{"formula": "Pb6SeTe5", "sg": "C2/m", "xc": "PET-OMAD-S (machine-learned potential)", "bulk modulus K [GPa]": 44}
{"formula": "Sc2Se3 (scandium(III) selenide)", "sg": "R-3m, #166", "xc": "PET-OMat-S+D3(BJ) (machine-learned potential)", "volume per atom [Å³ per atom]": 23}
{"formula": "Mg2Sn2GeO8", "sg": "C2/m", "xc": "DFT-PBE", "CBM effective mass [m_e]": 0.29}
{"formula": "InVO4 (indium vanadate)", "sg": "I4_1/a, #88", "xc": "PBE+U", "remark": "doubtful", "hole conductivity effective mass (directional harmonic mean) [m_e]": 1.868}
{"formula": "RuNiSi2", "sg": "P21", "case": "-1.6% uniaxial strain along [001]", "xc": "DFT-PBEsol", "energy difference ΔE with respect to the unstrained lattice [meV/atom]": 2.636, "longitudinal stress in uniaxial tension (+) or compression (−) [GPa]": -4.375}
{"formula": "MgScLuGe2", "sg": "Cmmm, #65", "xc": "DFT (r2SCAN)", "remark": "doubtful: it includes the strain energy of another functional's geometry", "formation enthalpy [eV atom⁻¹]": -0.8}
{"formula": "PbGeC2", "sg": "P3m1, #156", "xc": "PET-MAD-S 1.6 (machine-learned potential)", "bulk modulus K [GPa]": 131}
{"formula": "elpasolite-type Cs2AgInF6", "xc": "PBE0", "calculated min. direct gap [eV]": 4.796}
{"formula": "cubic BaZrO3", "sg": "Pm-3m", "case": "started as P4mm", "xc": "HSE06@PBE", "calculated electronic band gap [eV]": 5.0, "observed": "optical gap = 4.76 eV (assuming an indirect gap, at an unstated temperature, from a Tauc plot of transmission, on a single crystal)"}
{"formula": "InGaZnO4 (IGZO)", "sg": "R3m, #160", "xc": "PET-OMat-S (machine-learned potential)", "volume per atom [Å³ per atom]": 12}
{"formula": "HgCd3S2Se2", "sg": "P3m1, #156", "xc": "DFT (r2SCAN)", "volume per atom [Å³ per atom]": 27}
{"formula": "Sr3SiS", "sg": "P3m1, #156", "xc": "MACE-MPA-0 (machine-learned potential)", "elastic modulus C11 [GPa]": 33.25, "elastic modulus C12 [GPa]": 34.04, "elastic modulus C13 [GPa]": 1.37, "elastic modulus C33 [GPa]": 29.18, "elastic modulus C44 [GPa]": -34.69}